We ran DFT-PBE on TiMo3N4 [P-3m1] (+2% equibiaxial strain in (0001)) and found that its density of states within about 0.2 eV of the Fermi level is 0.424 states/eV per atom.
We ran DFT-PBEsol on a 2D form of arsenic(III) telluride (uniaxial ε = -1.5% along the shortest lattice translation) and found that its calculated band gap is 0.68 eV.
When W2MoSi6 [C222] (+1% equibiaxial strain in (001)) is calculated with CHGNet 0.3.0 (machine-learned potential), the lowest optical phonon at the zone centre (negative if imaginary) is 22.30 cm⁻¹.
When potassium trifluorocobaltate(II) [P4/mmm] (-3% strain along the [100] axis, no transverse cell relaxation) is calculated with DFT-PBEsol, the mean distance to the nearest neighbour is 2.141 Å, the shortest distance from K to its first shell of neighbours is 2.789 Å and the longest distance from K to its first shell of neighbours is 2.851 Å.
We ran BLYP on Ga2Al3Sb5 [R3m] and found that its volume is 32.3 Å³ per atom.
When LaSi2TaO8 [I-4m2] (at 2.5 GPa) is calculated with SevenNet-0+D3(BJ) (machine-learned potential), the volume is 11.7 Å³ per atom.
We ran PBE+D3(BJ) on SbVBr8 [P2] (-1.5% equibiaxial strain in (010)) and found that its lattice constant a is 6.326 Å, its lattice constant b is 7.743 Å, its lattice constant c is 6.464 Å, its density is 4.491 g/cm³, its mean distance to the nearest neighbour is 2.479 Å and its shortest distance from V to its first shell of neighbours is 2.320 Å.
When NbSnTe4 [P3m1] (+1.5% equibiaxial strain in (0001)) is calculated with rVV10, the strain normal to the (0001) plane is -1.630 %.
When Ce2YO3 [P-3m1] is calculated with SevenNet-0 (machine-learned potential), the volume is 15.0 Å³ per atom.
When Ti (P63/mmc) is measured, the volume is 17.66 Å³/atom (diffraction). We ran DFT-PBE on titanium [Fm-3m] and found that its volume is 17.4 Å³ per atom.
We ran HSE06@PBE on Sn2CO2 [I-4m2] and found that its calculated band gap is 1.34 eV.
We ran r²SCAN+rVV10 on ordered Cd0.5Zn0.5O [P-4m2] and found that its volume is 13.8 Å³ per atom.
We ran DFT-PBE on CoAuC2Se2 [Pc] and found that its volume is 13.8 Å³ per atom.
Experiment gives TiO2 (Pbcn) an optical gap of 3.18 eV (nanostructure, roughly, taken as an indirect gap, at an unstated temperature, by EELS and diffuse reflectance, on a nanocrystalline powder). When titanium(IV) oxide-II [Pbcn] is calculated with PBEsol0, the calculated band gap is 4.90 eV.
We ran DFT (LDA) on GeSiO4 [Cmmm] (+4.5% shear strain between [001] and [010]) and found that its lowest optical phonon at the zone centre (negative if imaginary) is 180.0 cm⁻¹, its mean electronic relative permittivity is 3.849 and its long-wavelength refractive index (mean over directions) is 1.962.
When Dion–Jacobson layered perovskite CsLaNb2O7 (-2% uniaxial deformation along [100]) is calculated with HSE06@PBE, the calculated smallest direct gap is 3.729 eV.